DFT results

[DFT-PBE] RhMnSi in Pnma: net magnetic moment μ = 1.16 μB per atom
[PET-MAD-S 1.6+D3(BJ) (machine-learned potential)] GaLiSiO4 in C2/m, P = 4 GPa: cell volume per atom = 9.0 Å³/atom; vs experiment: GaLiSiO4 (R3) at ambient pressure: volume 11.64 Å³/atom (diffraction)
[DFT-r2SCAN] CsCl-type LuHg in Pm-3m: cell volume per atom = 23.8 Å³/atom; vs experiment: volume 23.46 Å³/atom (diffraction)
[DFT-PBEsol] LaCsCl4 in R-3m, P = 1.5 GPa: softest optical mode frequency at q = 0 (negative if unstable) = 46.50 cm-1
[DFT-HSE06] barium ferroniobate in P4/mmm, starting from the Amm2 structure: net magnetic moment μ = 0.50 μB per atom
[Stillinger-Weber (force field)] ordered Cd0.2Hg0.4Zn0.4S in Imm2 (remark: without LO-TO splitting): ω_max(Γ) = 448 cm-1
[DFT (LDA)] InGaAl2N4 in P3m1: theoretical smallest valence-to-conduction band gap at the same k-point = 1.058 eV
[DFT-PBEsol] Li4ZrTiSi2O10 in P4mm: theoretical smallest valence-to-conduction band gap at the same k-point = 3.573 eV